Computed values

Calculations on trigonal NiCuSn2 (P3m1, No. 156) with MACE-MPA-0 (machine-learned potential) yield a C44 of 47.12 GPa, a Poisson's ratio from the Hill-averaged bulk and shear moduli of 0.323, a polycrystalline P-wave velocity of 4.048 km/s, a polycrystalline shear wave velocity of 2.071 km/s and a Debye temperature from elastic constants of 261.6 K.
Calculations on tetragonal ordered Hf0.5Zr0.5O2 (I41/a, No. 88) (shear strain of +1.5% between the [110] and [001] directions) with PBE yield an E_strain of 0.106 meV atom⁻¹ and a τ_shear of 0.211 GPa.
With LDA, we obtain for orthorhombic Fe2RuPd (Pmmm, No. 47) (lattice parameters set to Fe2CoPd values) a calculated electronic band gap of 0.00 eV.
Experimentally, unstrained Ga2O3 (C2/m) has a volume of 10.44 Å³/atom (273 K, diffraction). With PBEsol, we obtain for monoclinic gallium(III) oxide (under biaxial strain of -2% in the (100) plane) an atomic volume of 10.4 A^3/atom.
With GLLB-SC, we obtain for monoclinic ordered Sn0.75Ge0.25O (Cm, No. 8) (under 8 GPa pressure) an electron effective mass of 0.27 m_e.
With PBEsol, we obtain for orthorhombic ordered W0.5Mo0.5N (Pmm2, No. 25) (-1.2% uniaxial deformation along [001]) a cell parameter a of 2.852 Å, a lattice parameter b of 2.862 Å, a length of lattice vector c of 4.880 Å, a crystallographic density Dx of 12.83 g/cc, a mean nearest-neighbor separation of 2.158 Å and a shortest W nearest-neighbour distance of 2.141 Å.
With MACE-MPA-0 (machine-learned potential), we obtain for monoclinic ordered Mg0.5Zn0.5O (C2/m, No. 12) (ε = +3% along [010], all other strain components zero) an E_strain of 7.653 meV atom⁻¹ and a uniaxial normal stress (compression negative) of 7.895 GPa.
Calculations on V4TaC5 (I4/mmm) with PBEsol yield an E_form of -0.52 eV per atom.
Calculations on tetragonal SrFe2SnO6 (P4/mmm, No. 123) (under 8 GPa pressure) with r²SCAN yield a magnetic moment per atom of 0.65 Bohr magnetons per atom.
With PBEsol, we obtain for Fe2Pt3PdNi2 (Pmm2) a density of electronic states g(E) within roughly 0.2 eV on either side of the Fermi level of 0.919 states/eV per atom, a spin polarization P close to the Fermi level of -52.56 % and a maximum atom-resolved spin moment of 3.096 Bohr magnetons.
Calculations on Zr3HfO8 (I-42m) with PBE yield an E_form of -3.45 eV per atom.
Calculations on orthorhombic Ag2S (silver sulphide) (Cmcm, No. 63) (under biaxial strain of -1.5% in the (001) plane) with LDA yield a lowest Γ-point phonon frequency excluding acoustic modes (imaginary reported as negative) of 36.10 cm^-1.
Calculations on rhombohedral BFO (under biaxial strain of +2.25% in the (0001) plane) with HSE06 yield a calculated electronic band gap of 3.21 eV.
Calculations on orthorhombic PbPd3Se4 (Pmmm, No. 47) with MACE-MPA-0 (machine-learned potential) yield a bulk modulus of 58 GPa.
With LDA, we obtain for a nanosheet of MgAl2H8 (magnesium aluminum hydride) an EA of 3.39 eV.
Calculations on monoclinic ScAl2BN4 (Pm, No. 6) with PBE yield an atomic volume of 10.2 A^3/atom.
With MACE-MPA-0 (machine-learned potential), we obtain for rhombohedral LaYAl2O6 (R32, No. 155) (under biaxial strain of -1% in the (0001) plane) an atomic volume of 10.7 A^3/atom.
With rVV10, we obtain for rhombohedral GeIn2S2Te2 (R3m, No. 160) an atomic volume of 27.0 A^3/atom.
With r²SCAN, we obtain for 3R-tantalum(IV) sulfide (R3m, No. 160) a density of electronic states g(E) within roughly 0.2 eV on either side of the Fermi level of 0.707 states/eV per atom and an average vF of 2.836 10⁵ m/s.
With PBEsol, we obtain for PdNi2 (C2/c) a cell parameter a of 4.453 Å, a lattice parameter b of 7.671 Å, a length of lattice vector c of 4.458 Å, a crystallographic density Dx of 10.39 g/cc, a mean nearest-neighbor separation of 2.509 Å and a conventional unit-cell parameter β of 110.0 degrees.
Calculations on monoclinic WSi3O8 (C2, No. 5) with PBE (remark: doubtful: a missing or small moment may come from starting with too little spin, or none) yield an electron effective mass of 3.24 m_e.
With revPBE+D3(BJ), we obtain for wurtzite beryllia (P63mc, No. 186) (under biaxial strain of +1.6% in the (10-10) plane) (remark: doubtful) a lowest Γ-point phonon frequency excluding acoustic modes (imaginary reported as negative) of 251.5 cm^-1.
Calculations on tetragonal BaTiO2S (P4/mmm, No. 123) with PBEsol yield a cell parameter a of 4.085 Å, a length of lattice vector c of 4.760 Å, a crystallographic density Dx of 5.211 g/cc and a mean nearest-neighbor separation of 2.279 Å.
Measurements on W (Im-3m) find a C44 of 151.4 GPa (single crystal), a Poisson's ratio of 0.28 (bulk), a longitudinal speed of sound of 5174 m/s (bcc, 298 K), a transverse speed of sound of 2887 m/s, or 2.887 km/s (293 K) and a Debye temperature of 400 K (bcc). Calculations on W (tungsten) with LDA yield a C44 of 152.9 GPa, a Poisson's ratio from the Hill-averaged bulk and shear moduli of 0.295, a polycrystalline P-wave velocity of 5.289 km/s, a polycrystalline shear wave velocity of 2.852 km/s and a Debye temperature from elastic constants of 380.8 K.